[TASK] Ti3Pt3Ge2Pb (space group I-4m2) (remark: doubtful): conduction-band effective mass = 0.70 m_e
[PBEsol] B1 zirconium(III) nitride, +3% [111] uniaxial strain: cell volume per atom = 12 A^3/atom [expt.: unstrained ZrN (Fm-3m): volume = 11.99 Å³/atom (diffraction)]
[MACE-MPA-0 (machine-learned potential)] Pb4SrSe4S (space group Immm): VRH shear modulus G = 22.65 GPa, modulus of elasticity (Hill average) = 58.12 GPa, Γ-point frequency of the computational cell's topmost phonon branch = 209.1 1/cm, enthalpy of mixing ΔH_mix from the Immm end members SrPb4Se5 and SrPb4S5 = -0.607 meV/atom, Poisson's ratio ν_H in the Hill approximation = 0.283, longitudinal wave speed c_L in a polycrystal = 3.262 km/s
[r2SCAN] RbC2O2 (space group C2/m), same cell size and shape as CsC2O2: calculated E_g (direct) = 3.189 eV
[PBEsol] Cu3N (space group Pm-3m), +3% uniaxial strain along [111], other dimensions held: strain-induced change in total energy = 4.337 meV/atom, uniaxial stress (tension positive) = 4.453 GPa
[r2SCAN] HgCd4Se5 (space group R3m), 4 GPa: lowest optical phonon frequency at Γ (imaginary shown as negative) = 13.11 1/cm
[SG4] Ga4BAs3Sb2 (space group R3m), same cell size and shape as Al4BAs3Sb2: density of states within about 0.2 eV of the Fermi energy = 0.072 states/eV per atom
[PET-OMAD-S (machine-learned potential)] antiperovskite Sc3AlC (space group Pm-3m): longitudinal wave speed c_L in a polycrystal = 7.981 km/s, polycrystalline shear wave velocity = 5.027 km/s, Θ_D (elastic) = 630.5 K
[HLE17] IrBaGe (space group P4/nmm), (001) plane strained biaxially by -1.5%: calculated bandgap energy = 0.0 eV
[LDA] Mg2Ba3As4 (space group C2/m) (remark: doubtful: it includes the strain energy of another functional's geometry): E_form = -1.1 eV/atom
[LDA] Na2RbAs (space group Fm-3m): calculated E_g (direct) = 0.309 eV
[r2SCAN] Al3In3Sb2As4 (space group P3m1): calculated bandgap energy = 0.5 eV
[PBEsol] Zn2SSe (space group Pmm2): cell volume per atom = 21 A^3/atom
[r2SCAN-L] Nb2Si (space group P-62m): cell volume per atom = 16 A^3/atom
[N12] Rb3CsC4N4 (space group Fmm2) (remark: doubtful): directionally averaged hole effective mass (harmonic mean) = 3.365 m_e
[SevenNet-0 (machine-learned potential)] CsClF (space group I4/mmm): elastic stiffness constant C44 = 1.42 GPa, Poisson's ratio ν_H in the Hill approximation = 0.371, longitudinal wave speed c_L in a polycrystal = 2.382 km/s, polycrystalline shear wave velocity = 1.079 km/s, Θ_D (elastic) = 116.5 K
[GW (G0W0@HSE06)] zinc-blende aluminium arsenide (space group F-43m), (110) plane strained biaxially by +0.75%: calculated E_g (direct) = 3.200 eV [expt.: unstrained AlAs (zincblende, F-43m): smallest direct gap = 3.14 eV (300 K, transmission)]
[M06-SX] AlIn3P4 (space group Pmm2): calculated E_g (direct) = 1.989 eV [expt.: AlIn3P4 (alloy, P63mc): band gap = 2.05 eV (nanostructure, 300 K, cathodoluminescence)]
[TM] ScYN2 (space group P3m1) (remark: doubtful: it includes the strain energy of another functional's geometry): E_form = -1.9 eV/atom
[r2SCAN] Ga5As4P (space group Imm2): E_form = -0.5 eV/atom
[AM05] MoVF6 (space group R-3): largest local spin magnetic moment μ_spin = 2.476 μ_B
[r2SCAN] CuHg2GaSe4 (space group I-4), +2.25% shear strain between [110] and [001]: mean NN distance = 2.477 Å, shortest Ga–neighbor distance in the first coordination shell = 2.428 Å, maximum first-shell Ga–neighbour separation r_max = 2.441 Å
[HSE06] SnIn2I4 (space group C2/m), 0.5 GPa: calculated E_g (direct) = 1.489 eV
[LDA] Ag2BeI2Br2 (space group Fmm2): average high-frequency dielectric constant = 4.304, isotropically averaged refractive index n(λ → ∞) = 2.075